With PBEsol, we obtain for a (10-10)-oriented surface of Mg₂ZnO₃ (magnesium zinc oxide) (P-3m1) (7.8 Å film) an ionization potential of 4.06 eV.
Calculations on a (11-20)-oriented surface of InGaS₃ (indium gallium sulfide) (R3c) (12.7 Å film) with r2SCAN yield an ionization potential of 6.93 eV.
Calculations on the (110) surface of cubic K3Sb (Fm-3m) (14.5 Å film) with optB88-vdW yield an ionization potential of 2.11 eV. In experiments on K3Sb (phase not stated), the ionisation energy is 2.6 eV (film, effective photoemission threshold of photocathode).
With LDA, we obtain for a 2D sheet of rhombohedral germanium monoselenide (R3m) (1 layer) (remark: doubtful) an ionization potential of 6.01 eV. In experiments on GeSe (orthorhombic (GeS-type, Pnma)), the ionisation energy is 5.47 eV (photoemission).
Calculations on a (001)-oriented surface of zinc metastannate (C2/m) (17.7 Å film) with PBE+D3(BJ) yield an ionization potential of 7.46 eV.
With PBEsol, we obtain for a (11-20)-oriented surface of GeSi₃ (R3m) (7.8 Å film, hydrogen-capped) an ionization potential of 4.64 eV.
Calculations on the (110) surface of SnSi2 (Imma) (7.7 Å film, hydrogen-capped) with PBE yield an ionization potential of 4.94 eV.
Calculations on a (11-20)-oriented surface of Ga₂InSb₂As (P3m1) (8.6 Å film) with PBEsol yield an ionization potential of 4.67 eV.
Calculations on a 2D sheet of 2H beta-gallium(II) selenide (3 layers) with PBE+D3(BJ) yield an ionization potential of 5.30 eV. In experiments on GaSe (P-6m2), the ionisation energy is 5.4 eV (ultraviolet photoemission in ultrahigh vacuum).
With PBE, we obtain for a (100)-oriented surface of In₂GaSb₃ (indium gallium antimonide) (I-4m2) (6.9 Å film) an ionization potential of 4.56 eV.
With HSE06, we obtain for a 2D sheet of Pb₃SnI₈ (lead tin iodide) an ionization potential of 6.41 eV.
Calculations on a (10-10)-oriented surface of wurtzite gallium(III) phosphide (P6₃mc) (6.7 Å film) with HSE06@PBE yield an ionization potential of 5.78 eV. Experimentally, GaP (F-43m) has an ionisation energy of 6.01 eV.
Calculations on the (110) surface of rock-salt SrTe (Fm-3m) (7.1 Å film) with RPBE yield an ionization potential of 3.71 eV.
Calculations on a 2D sheet of Bi₂Sb₂As₃Br₃ (Cm) (1 layer) with PBE+D3(BJ) (remark: doubtful) yield an ionization potential of 5.40 eV.
With HSE06, we obtain for the (010) surface of Al4PAsSb2 (Cm) (4.1 Å film) an ionization potential of 5.96 eV.
With r2SCAN, we obtain for the (001) surface of GeSiO4 (P21) (14.1 Å film) an ionization potential of 8.38 eV.
With PBE+D3(BJ), we obtain for a (11-20)-oriented surface of rhombohedral aluminium carbide (8.3 Å film) an ionization potential of 4.76 eV.
Calculations on a 2D sheet of BiSbTe₂Se with LDA (remark: doubtful) yield an ionization potential of 5.45 eV.
With PBEsol, we obtain for the (11-20) surface of GaAl4PSb4 (R3m) (8.5 Å film) an ionization potential of 4.93 eV.
Calculations on the (11-20) surface of Li2HfF6 (P-31m) (5.0 Å film) with HSE06@PBE yield an ionization potential of 10.34 eV.
Calculations on a 2D sheet of GeBiSbTe₄ (R3m) (1 layer) with vdW-DF (remark: doubtful) yield an ionization potential of 5.18 eV.
Calculations on a (11-20)-oriented surface of Li₂NbBiO₆ (lithium niobium bismuth oxide) (R-3) (7.8 Å film) with LDA yield an ionization potential of 7.28 eV.
With PBEsol+D3(BJ), we obtain for a sheet of BiSbTe3 (P21/m) (1 layer) an ionization potential of 5.00 eV.
Calculations on a 2D sheet of In₃AlGa₂S₆ (indium aluminum gallium sulfide) with PBE (remark: doubtful) yield an ionization potential of 6.50 eV.